chromium disilicide [Fm$\bar{3}$m]; r2SCAN+rVV10; density of states N(E) averaged over approximately E$_F$ ± 0.2 eV 0.383 states/eV per atom; mean carrier speed at the Fermi energy 7.443 10⁵ m/s; spin polarization near the Fermi level 0.06 %; maximum atom-resolved spin moment 3.046 Bohr magnetons; energy difference ΔE with respect to the P6422 phase 420.2 meV atom⁻¹
SnPbGe$_2$ [Pmm2]; GGA-PBEsol; density of states N(E) averaged over approximately E$_F$ ± 0.2 eV 0.194 states/eV per atom; mean carrier speed at the Fermi energy 5.393 10⁵ m/s
WZrTiS$_6$, isolated sheet; GFN1-xTB (tight binding); density of states N(E) averaged over approximately E$_F$ ± 0.2 eV 1.480 states/eV per atom
MgSnO$_2$ [P$\bar{6}$m2], fixed MgZnO$_2$ cell; GGA-PBE; density of states N(E) averaged over approximately E$_F$ ± 0.2 eV 0.154 states/eV per atom; mean carrier speed at the Fermi energy 4.286 10⁵ m/s
BaHg$_2$PAs [P4mm], fixed BaSn$_2$PAs cell; r²SCAN (remark: doubtful); density of states N(E) averaged over approximately E$_F$ ± 0.2 eV 0.584 states/eV per atom
TaHfCN [R3m], fixed TaNbCN cell; GGA-PBEsol; density of states N(E) averaged over approximately E$_F$ ± 0.2 eV 0.278 states/eV per atom; mean carrier speed at the Fermi energy 8.174 10⁵ m/s
NiGa$_2$S$_2$Se$_2$ [C2]; GGA-PBEsol; density of states N(E) averaged over approximately E$_F$ ± 0.2 eV 0.526 states/eV per atom; spin polarization near the Fermi level -56.84 %; maximum atom-resolved spin moment 1.029 Bohr magnetons
Ti$_4$InAlN$_2$ [P$\bar{6}$m2], (11$\bar{2}$0) in-plane biaxial strain of +1.2%; GGA-PBEsol; density of states N(E) averaged over approximately E$_F$ ± 0.2 eV 0.496 states/eV per atom; strain energy 3.958 meV atom⁻¹; average in-plane normal stress (+ tensile, − compressive) 3.950 GPa
cerium hexaboride [Pm$\bar{3}$m]; GGA-PBEsol (remark: doubtful); density of states N(E) averaged over approximately E$_F$ ± 0.2 eV 0.750 states/eV per atom; spin polarization near the Fermi level 65.92 %
GaAlNSb [Pm]; revTPSS; density of states N(E) averaged over approximately E$_F$ ± 0.2 eV 0.231 states/eV per atom
Mg2PdZn [P4/mmm], +1% uniaxial strain along [001], other dimensions held; GGA-PBE; density of states N(E) averaged over approximately E$_F$ ± 0.2 eV 0.318 states/eV per atom; strain energy 0.540 meV atom⁻¹; uniaxial stress (tension positive) 0.911 GPa
La [Im-3m], at 2 GPa; GGA-PBEsol; density of states N(E) averaged over approximately E$_F$ ± 0.2 eV 2.704 states/eV per atom; mean carrier speed at the Fermi energy 3.300 10⁵ m/s
TaVCN [P3m1]; GGA-PBE; density of states N(E) averaged over approximately E$_F$ ± 0.2 eV 0.612 states/eV per atom; mean carrier speed at the Fermi energy 3.251 10⁵ m/s
lanthanum monoselenide [Fm$\bar{3}$m], fixed LaTe cell; GGA-PBE; density of states N(E) averaged over approximately E$_F$ ± 0.2 eV 0.668 states/eV per atom; mean carrier speed at the Fermi energy 6.796 10⁵ m/s; VRH shear modulus G 15.19 GPa; Young's modulus E in the Hill approximation 38.18 GPa; elastic stiffness constant C$_{11}$ 59.94 GPa; elastic stiffness constant C$_{12}$ 9.23 GPa
RuCoNiSi$_6$ [P3m1]; GGA-PBE; density of states N(E) averaged over approximately E$_F$ ± 0.2 eV 0.346 states/eV per atom
PbZnTe$_2$ [R$\bar{3}$m], fixed CdZnTe$_2$ cell; DFT-LDA; density of states N(E) averaged over approximately E$_F$ ± 0.2 eV 0.266 states/eV per atom; mean carrier speed at the Fermi energy 7.720 10⁵ m/s
YNi2Si2 [I4/mmm]; GGA-PBEsol; density of states N(E) averaged over approximately E$_F$ ± 0.2 eV 0.617 states/eV per atom
SrFeO$_2$ [P4/mmm], (001) in-plane biaxial strain of +1.6%; GGA-PBEsol; density of states N(E) averaged over approximately E$_F$ ± 0.2 eV 0.464 states/eV per atom; mean carrier speed at the Fermi energy 3.376 10⁵ m/s; spin polarization near the Fermi level -67.46 %; maximum atom-resolved spin moment 2.695 Bohr magnetons; strain energy 5.589 meV atom⁻¹; average in-plane normal stress (+ tensile, − compressive) 4.320 GPa; vs expt.: SrFeO2 (P4/mmm): ordered moment = 3.6 μB (for Fe, at 10 K, by neutron diffraction, on a powder)
TiTaSiGe [Pmmm], uniaxial strain ε = -1% along [100]; AM05; density of states N(E) averaged over approximately E$_F$ ± 0.2 eV 0.478 states/eV per atom
Ti$_3$Cr$_3$S [Cm], (010) in-plane biaxial strain of +1.6%; vdW-DF-cx; density of states N(E) averaged over approximately E$_F$ ± 0.2 eV 0.731 states/eV per atom
Li$_2$NiTiS$_4$ [P2/m]; GGA-PBE; density of states N(E) averaged over approximately E$_F$ ± 0.2 eV 0.516 states/eV per atom; spin polarization near the Fermi level -22.59 %; maximum atom-resolved spin moment 0.356 Bohr magnetons
Heusler ScCu2In [Fm-3m]; r²SCAN; density of states N(E) averaged over approximately E$_F$ ± 0.2 eV 0.355 states/eV per atom; mean carrier speed at the Fermi energy 6.433 10⁵ m/s
W$_7$Mo [P$\bar{4}$m2], uniaxial strain ε = -1% along [110]; GGA-PBEsol (remark: doubtful); density of states N(E) averaged over approximately E$_F$ ± 0.2 eV 0.401 states/eV per atom
ScSbSe3 [Immm], at 4 GPa; GGA-PBE; density of states N(E) averaged over approximately E$_F$ ± 0.2 eV 0.463 states/eV per atom
cupric chloride [Fm$\bar{3}$m]; PBE+D3; density of states N(E) averaged over approximately E$_F$ ± 0.2 eV 1.536 states/eV per atom; mean carrier speed at the Fermi energy 1.752 10⁵ m/s
HfMoN$_2$ [P$\bar{6}$m2]; DFT-LDA; density of states N(E) averaged over approximately E$_F$ ± 0.2 eV 0.605 states/eV per atom
Li$_2$SeO [P$\bar{6}$m2]; revPBE+D3(BJ); density of states N(E) averaged over approximately E$_F$ ± 0.2 eV 0.141 states/eV per atom
TiPdAlAs [Pmn21], +1.6% uniaxial strain along [010]; DFT-LDA; density of states N(E) averaged over approximately E$_F$ ± 0.2 eV 0.663 states/eV per atom
CuAl3 [C2/m]; GGA-PBE; density of states N(E) averaged over approximately E$_F$ ± 0.2 eV 0.347 states/eV per atom
PbGeCSe [P3m1]; rev-vdW-DF2; density of states N(E) averaged over approximately E$_F$ ± 0.2 eV 0.346 states/eV per atom; mean carrier speed at the Fermi energy 7.930 10⁵ m/s
MnIrAl$_2$ [P4/mmm], fixed MnNiAl$_2$ cell; GGA-PBE; density of states N(E) averaged over approximately E$_F$ ± 0.2 eV 0.486 states/eV per atom; mean carrier speed at the Fermi energy 4.509 10⁵ m/s; spin polarization near the Fermi level -69.86 %; maximum atom-resolved spin moment 1.690 Bohr magnetons
AuAg$_3$In$_2$ [P$\bar{6}$m2]; r2SCAN+D3(BJ); density of states N(E) averaged over approximately E$_F$ ± 0.2 eV 0.217 states/eV per atom